Simulation summary

- ScAl2N3 in I-4m2: SevenNet-0 (machine-learned potential) C$_{44}$ 89.09 GPa, Hill-averaged Poisson ratio 0.334, v$_{L}$ (polycrystal) 9.199 km s⁻¹, isotropic aggregate V$_{S}$ 4.590 km s⁻¹, θ$_{D}$^el 672.0 K
- PtIn$_{2}$ in Fm$\bar{3}$m, no. 225: r2SCAN resistivity ρ at 300 K 5.7 μΩ cm
- BeZnS$_{2}$ in P3m1, no. 156, ε_[0001] = -2%, uniaxial: PBEsol m$_{e}$* 0.46 m0
- KScTe$_{2}$ in R$\bar{3}$m, no. 166: PET-MAD-S 1.6 (machine-learned potential) formation enthalpy -1.52 eV atom⁻¹
- AlGaN$_{2}$ in P$\bar{4}$m2, no. 115: HSE06@PBE theoretical energy band gap 4.08 eV
- α-Sn in Fd$\bar{3}$m, no. 227: PBE (remark: without LO-TO splitting) highest optical phonon frequency at Γ 174 1/cm [experimental value: Sn (alpha (diamond cubic), Fd-3m): highest zone-centre phonon = 196.7 cm⁻¹ (film, 300 K, Raman mapping)]
- half-Heusler ScPdSb: PBEsol average volume per atom 20.7 Å³/atom
- 2H-LiNbS$_{2}$ in P6$_{3}$/mmc, no. 194: HSE06@PBE theoretical smallest direct gap 2.118 eV
- Janus SnSSe, +2% equibiaxial strain in (0001): PBEsol+D3(BJ) theoretical energy band gap 0.32 eV [experimental value: SnSSe (alloy, P-3m1): band gap = 1.59 eV (nanostructure, diffuse reflectance)]
- NaCl-type HfC: PBEsol formation enthalpy -1.01 eV atom⁻¹ [experimental value: formation enthalpy = -1.192 eV/atom (298 K)]
- anatase (TiO$_{2}$), P = 5 GPa: PBE average volume per atom 11.4 Å³/atom [experimental value: TiO2 (I41/amd) at ambient pressure: volume = 11.36 Å³/atom (diffraction)]
- TiMoC in R3m: r2SCAN+SOC (remark: doubtful: it includes the strain energy of another functional's geometry) formation enthalpy -0.48 eV atom⁻¹
- TiSiC$_{2}$ in P3m1, no. 156, ε_[11$\bar{2}$0] = +2.25%, uniaxial: r2SCAN ΔE vs. the undeformed cell 4.721 meV atom⁻¹, uniaxial normal stress (compression negative) 5.767 GPa
- AlBAs$_{2}$ in R3m, no. 160, -0.8% equibiaxial strain in (0001): GLLB-SC theoretical smallest direct gap 0.954 eV
- CrW$_{3}$ in Fm$\bar{3}$m, no. 225: LDA theoretical energy band gap 0.00 eV
- NaSnAs in P6$_{3}$mc, no. 186: LDA modulus of rigidity (Hill average) 19.12 GPa, Young's modulus E in the Hill approximation 47.98 GPa, C$_{11}$ 75.59 GPa, C$_{12}$ 19.83 GPa, C$_{13}$ 19.50 GPa, C$_{33}$ 38.86 GPa
- rhombohedral Bi in R$\bar{3}$m, no. 166, P = 2 GPa: PET-OMAD-S (machine-learned potential) bulk modulus B$_{0}$ 45 GPa [experimental value: Bi (R-3m) at ambient pressure: bulk modulus = 31.5 GPa (298 K, isothermal)]
- rock-salt ZnO in Fm$\bar{3}$m, no. 225: PET-OMAD-S (machine-learned potential) modulus of rigidity (Hill average) 71.32 GPa, Young's modulus E in the Hill approximation 188.0 GPa, C$_{11}$ 238.9 GPa, C$_{12}$ 138.3 GPa, C$_{44}$ 90.15 GPa, Γ-point frequency of the computational cell's topmost phonon branch 456.0 1/cm [experimental value: ZnO (P63mc): Young's modulus = 125 GPa (ceramic, approximate, extrapolated to zero porosity, ultrasonic velocity); ZnO (wurtzite, P63mc): shear modulus = 43 GPa (single crystal, average computed from measured stiffnesses)]
- HfSiC2 in P-4m2, +2% biaxial strain in the (001) plane, other dimensions held: r2SCAN average nearest-neighbour interatomic distance 2.025 angstrom, smallest first-neighbour distance of silicon 1.981 angstrom, longest Si bond length in the first coordination shell 1.981 angstrom
- ZrMoN$_{2}$ in P$\bar{6}$m2, no. 187: PBEsol θ$_{D}$^el 612.2 K
- 2H delafossite AgAlO$_{2}$: PET-OMAD-S (machine-learned potential) C$_{44}$ 20.00 GPa, Hill-averaged Poisson ratio 0.331
- Ga$_{3}$AlSb$_{4}$ in P$\bar{4}$m2, no. 115: LDA theoretical energy band gap 0.40 eV
- HfV$_{2}$NbN$_{4}$ in P$\bar{6}$m2, no. 187: vdW-DF-cx average volume per atom 9.7 Å³/atom
- MgZnSe$_{2}$ in P3m1, no. 156, (0001)-plane biaxial strain: +2%, cell clamped out of plane: PBEsol+D3 m$_{h}$* (harmonic average over directions) 0.360 m0, ΔE vs. the undeformed cell 7.681 meV atom⁻¹, mean in-plane stress (negative in compression) 2.485 GPa
- Zr3Al in Pm-3m, at 6 GPa: LDA average volume per atom 18.8 Å³/atom [experimental value: Zr3Al (Pm-3m) at ambient pressure: volume = 21.18 Å³/atom (diffraction)]
- cubic ReO$_{3}$ in Pm$\bar{3}$m, no. 221, P = 5 GPa: PBEsol (remark: without LO-TO splitting) highest optical phonon frequency at Γ 753 1/cm
- AlB2-type ScB$_{2}$ in P6/mmm, no. 191, sheared by +1.5% between the [11$\bar{2}$0] and [1$\bar{1}$00] axes: r2SCAN electron-phonon mass enhancement parameter λ 0.320, electron mean free path (EMFP) at 300 K 13.44 nm
- Al3PSb2 in I-4m2: GW (G0W0 from PBE) theoretical smallest direct gap 1.505 eV
- InN, P = 20 GPa: PBEsol volume change -10.74 %
- Ba$_{2}$N in R$\bar{3}$m, no. 166, +1.2% equibiaxial strain in (0001): r2SCAN unit-cell parameter a 4.061 angstrom, unit cell dimension c 22.88 angstrom, density ρ 4.400 g/cm^3, average nearest-neighbour interatomic distance 2.771 angstrom, smallest first-neighbour distance of nitrogen 2.771 angstrom, longest N bond length in the first coordination shell 2.771 angstrom [experimental value: unstrained Ba2N (R-3m): a = 4.029, c = 22.425 Å (293 K)]
- L11 PtCu in R-3m, +1% biaxial strain in the (0001) plane: r2SCAN Fermi velocity averaged over the Fermi surface 7.690 10⁵ m/s, Drude plasma energy ħω_p averaged over directions 7.006 eV, Drude plasma frequency for light polarized in the basal plane 7.854 eV, ω$_{p}$ ∥ c 4.886 eV, (ρλ)_avg over directions 8.438 10⁻¹⁶ Ω m², basal-plane ρλ 6.770 10⁻¹⁶ Ω m²
- ScCu$_{2}$Ga in Fm$\bar{3}$m, no. 225, with the lattice vectors of ScNi$_{2}$Ga: PET-OMAD-S (machine-learned potential) bulk modulus B$_{0}$ 147 GPa